Simulation summary

Compound	Symmetry	System	Theory	Remark	V/N [Å³/atom]	lab value
Pb2FeNbO6	Fm-3m	+2.4% uniaxial strain along [110]	GGA-PBEsol	not the ground state	12.7	-
C₆H₁₆O₄P₂	P1̄, No. 2	P = 4 GPa	rVV10	-	7.5	C6H16O4P2 (P-1) at ambient pressure: volume 9.21 Å³/atom (294 K, diffraction)
PtCu	Pmma, No. 51	-	r2SCAN meta-GGA	-	13.5	-
BaSbAs	P2₁/m, No. 11	-1% [001] uniaxial strain	GGA-PBEsol	-	31.0	-